crystal & symmetry & system & method & remark & volume [Å³/atom] & lab value \\
\hline
IrS2 & Pa-3 & - & PET-OMAD-S (machine-learned potential) & - & 15 & IrS2 (Pnma): volume 16.54 Å³/atom (diffraction) \\
TaNbC & #156 & uniaxial [1-100] strain of -1% & PET-OMAD-S (machine-learned potential) & - & 14 & - \\
La2MgIn9 & #164 & - & PET-OMat-S (machine-learned potential) & - & 27 & - \\
BaSrHf2O6 & P4/mmm & P4/mmm order with 33% unlike pairs & MACE-MPA-0 (machine-learned potential) & - & 15 & - \\
K2Fe2O3 & #199 & - & PBE+U & - & 21 & - \\
Ba2TaIrO6 & #123 & - & MACE-MPA-0 (machine-learned potential) & - & 14 & - \\
ZnPb4Se5 & I-4m2 & - & GFN1-xTB (tight binding) & doubtful: it relaxed to a cell whose proportions differ from the given one's by over 8% & 34 & - \\
AuZnP3 & #12 & uniaxial [100] strain of +1.5% & SevenNet-0 (machine-learned potential) & - & 19 & - \\
Sr3Nb2ZrO9 & #164 & - & GGA-PBEsol & - & 13 & - \\
YCr6Ge6 & #191 & uniaxial [0001] strain of +1% & GGA-PBEsol & - & 14 & - \\
wurtzite GaN & P63mc & -0.5% biaxial strain in the (0001) plane & GFN1-xTB (tight binding) & - & 13 & unstrained GaN (P63mc): volume 11.52 Å³/atom (diffraction) \\
LuPb2VO6 & P4/mmm & - & GGA-PBEsol & - & 13 & - \\